At the HSE level, the Cs2Zn2STe2(010) surface (C2/m, monoclinic) (11.0 Å slab) shows a specific surface energy of 0.21 J/m^2.
According to HSE, the TaPd8(100) surface (I4/mmm, tetragonal) (4.1 Å slab) (remark: doubtful: it includes the strain energy of another functional's geometry) has a specific surface energy of 1.76 J/m^2.
At the HSE level, the monoclinic GeO2(001) surface (4.4 Å slab) shows a specific surface energy of 1.46 J/m^2.
At the SevenNet-l3i5 (machine-learned potential) level, the Zn_Ga defect in Mg5Ga2 (C2/c, monoclinic) (1 out of 8) shows a substitutional energy of 0.24 eV.
At the HISS level, the CdSnS2(11-20) surface (P6_3mc, hexagonal) (4.0 Å slab) shows an IP of 5.89 eV.
According to HSE, RuBiPb (Fdd2, orthorhombic) has a mean atomic volume of 23.9 Å³/atom.
According to HSE, the S_O defect (site 1 of 3) in n = 2 Ruddlesden–Popper Sr3Ti2O7 (1 out of 28) has a calculated max. energy gap near EF of 2.892 eV and a calculated energy gap between occupied and unoccupied states of 2.892 eV. As measured, undoped Sr3Ti2O7 (I4/mmm) has a band gap of 3.44 eV (powder, 295 K, diffuse reflectance).
At the SCAN level, a sheet of TiSn3S2Se6 shows a CBM depth below vacuum of 5.89 eV.
According to LDA, the (100) surface of PdGaAl (I4mm) (10.0 Å film) (remark: doubtful: it includes the strain energy of another functional's geometry) has a specific surface energy of 1.28 J/m^2.
At the HSE level, the Cu2InSn(001) surface (Pmmn, orthorhombic) (21.3 Å slab) shows a calculated Eg of 0.00 eV.
According to GGA-PBEsol, a neutral Ge vacancy (site 2 of 2) in LaGe2NbO8 (I-4) (60-atom cell, from the pure elements) has a formation enthalpy of 8.35 eV.
At the r2SCAN+SOC level, the V_N[0] defect (next to 3 Hf, 1 Sc and 2 Zr) in ScHf2ZrN4 (P2/m, monoclinic) (32-atom host supercell, chemical potentials taken from the elemental phases) (remark: doubtful: it includes the strain energy of another functional's geometry) shows a formation enthalpy of 3.79 eV.
At the GGA-PBEsol level, RhPt2Sn4 (C2/m, monoclinic) shows a mean atomic volume of 20.6 Å³/atom.
At the HSE level, the RuAl8(100) surface (I4/mmm, tetragonal) (12.6 Å slab) shows an electronic density of states near the Fermi level (within about 0.2 eV) of 0.319 states/eV per atom.
According to GGA-PBEsol, Mg3ZnAl3 (P6_3/m, hexagonal) (remark: without LO-TO splitting) has a top zone-centre optical mode of 300 1/cm.
At the HSE level, the Cu_Sb[0] defect (site 3 of 3) in Sr2AgCu3Sb4 (P-4m2, tetragonal) (supercell size: 40 atoms) shows an electronic density of states near the Fermi level (within about 0.4 eV) of 0.230 states/eV per atom.